formula  space group  case  functional  atomic volume [Å³ per atom]  experimental value
monoclinic K5Pd7Sc5Te19  Pm, monoclinic  -  r2SCAN+rVV10  29  -
rhombohedral Sb2Se3  R-3m, rhombohedral  -  HSE06+D3  25  Sb2Se3 (Pnma): volume 26.92 Å³/atom (diffraction)
triclinic TlBi15O8F32  P1, triclinic  -  r2SCAN+rVV10  14  -
orthorhombic YNiSi  Pnma, orthorhombic  -  r²SCAN  17  -
triclinic Na2LiGe3Se2S4  P-1, triclinic  -  HSE06  25  -
triclinic ordered K0.5Na0.5H2N3O9  P1, triclinic  -  r2SCAN+D3  12  -
cubic antiperovskite Ca3SnO  -  -  HSE06  22  volume 22.59 Å³/atom (diffraction)
MoC  Fmmm  no spin  r²SCAN  11  -
tetragonal Sr15AcBiCr15O64  P-4, tetragonal  -  r²SCAN  14  -
NaSr3SbO6  C2/c  -  r²SCAN  15  -
orthorhombic BaAgCuTe2  Pnma, orthorhombic  -  HSE06+D3  26  -
CsHf2As3  P-3m1  -  r2SCAN+rVV10  25  -
Ba3Sr3Ga2N6  P-6  -  r²SCAN  21  -
trigonal LaMgBePN4  P3_1, trigonal  -  r²SCAN  11  -
orthorhombic Hf4AlN2  Cmcm, orthorhombic  -  r²SCAN  15  -
triclinic Ba12Sr4Ca7Mo8O45(BO3)  P1, triclinic  -  HSE06  15  -
monoclinic AgGe23O47  Pm, monoclinic  -  r²SCAN  10  -
trigonal Rb2HfF6  P-3m1, trigonal  -  r²SCAN  17  volume 17.43 Å³/atom (diffraction)
monoclinic LiBeAlSi3As6  P2_1, monoclinic  -  r²SCAN  21  -
tetragonal Sc3RuBr4  I4_1/a, tetragonal  -  r2SCAN+rVV10  24  -
monoclinic ordered CsIn0.5Al0.5Te2  C2, monoclinic  -  r2SCAN+rVV10  42  -
tetragonal Y2MgCu2  P4/mbm, tetragonal  -  r²SCAN  22  volume 21.76 Å³/atom (diffraction)
monoclinic LuTi8O6  P2/m, monoclinic  -  r²SCAN  13  -
TiTa3Hg  P4/nmm  -  r²SCAN  18  -